First-principles data

PET-OMat-S (machine-learned potential) predicts that ordered Sr2.5Ca0.5Cd2 (P4/mmm, tetragonal) has a mean atomic volume of 37 Å³/atom. PET-OMAD-S (machine-learned potential) gives Ta6ZnAu (P4/mmm) a mean atomic volume of 17 Å³/atom. DFT-HSE06 gives NbRu5NiAl5 (I-4m2) a mean atomic volume of 13 Å³/atom. Stillinger-Weber (force field) predicts that Zn3Hg4Se2Te5 (R3m, rhombohedral) has a mean atomic volume of 30 Å³/atom. rVV10 gives C12H12S4 (P2_1/c, monoclinic) (under 8 GPa) (remark: doubtful: the cell isn't fully relaxed) a mean atomic volume of 8 Å³/atom. When C12H12S4 (P21/c) at ambient pressure is measured, the volume is 10.66 Å³/atom (296 K, diffraction). MACE-MPA-0 (machine-learned potential) predicts that ordered Sc0.25Al0.75N (R3m, rhombohedral) (-1.5% (11-20) biaxial strain) has a mean atomic volume of 11 Å³/atom. MACE-MPA-0 (machine-learned potential) gives GaAlP2Te4Se4 (P1, triclinic) (+0.5% [100] uniaxial strain) a mean atomic volume of 32 Å³/atom. rev-vdW-DF2 predicts that Ti2TaSe4Te2 (P3m1, trigonal) has a mean atomic volume of 24 Å³/atom.